1. Li2O2 (space group Cmce): DFT-r2SCAN volume 8.5 Å³ per atom; vs measured: Li2O2 (P63/mmc): volume = 8.37 Å³/atom (diffraction)
2. InGa6 (space group P4/nbm): DFT-r2SCAN volume 19.6 Å³ per atom
3. IrCoWV (space group Pmmm): DFT-r2SCAN volume 13.3 Å³ per atom
4. In5AuSe8 (space group P-42m): r²SCAN+rVV10 volume 28.0 Å³ per atom